Calculated properties

Formula & Space group & System & experiment & Method & Result \\
\hline
rock-salt yttrium antimonide & Fm-3m & - & - & DFT-PBEsol & DOS near E_F (about ±0.2 eV) 0.150 states/eV per atom; G_VRH 37.92 GPa; modulus of elasticity (Hill average) 95.34 GPa; stiffness matrix element C11 162.7 GPa; stiffness matrix element C12 16.86 GPa; stiffness matrix element C44 23.70 GPa \\
cadmium tin arsenide (CdSnAs2) & P-4m2 & - & - & PET-OMat-S (machine-learned potential) & volume per atom 29.6 Å3/atom \\
SiSn & P3m1 & at 4 GPa & - & revPBE+SOC & calculated bandgap 0.00 eV \\
Au2InSb & P21/m & in the Ni2InSb lattice & - & DFT-PBE & mean nearest-neighbour (NN) spacing 2.637 Å; average distance from the Au site to its 7 nearest neighbors 2.712 Å \\
LiZn2 & P6/mmm & - & - & PBE+D3(BJ) & lowest ω_opt(Γ) (< 0 if imaginary) -131.8 cm^-1 \\
Cs2Sb2Co2O7 & C2/m & - & - & PBE+U & length of lattice vector a 10.19 Å; b lattice parameter 6.007 Å; lattice constant c 9.138 Å; β (conventional cell) 93.30 ° \\
ilmenite-type lithium metaarsenate & - & - & - & DFT-r2SCAN & hole conductivity effective mass (directional harmonic mean) 3.036 m_e \\
alpha-quartz silica & P3121 & - & volume = 12.56 Å³/atom (diffraction) & PET-OMat-S (machine-learned potential) & volume per atom 13.3 Å3/atom \\
PdCoNi6 & R-3m & at 5 GPa & - & DFT-PBEsol & volume per atom 10.8 Å3/atom \\
CsSnClI2 & Pmmm & - & - & DFT-PBEsol & m_e* 0.78 m_e \\
ScInO3 & R3c & biaxial ε_∥ = +1.2%, (0001) plane & - & DFT-PBEsol & volume per atom 12.3 Å3/atom \\
ZnNaAgSnSe4 & C2 & at 2 GPa & - & HSE06@PBE & calculated bandgap 1.67 eV \\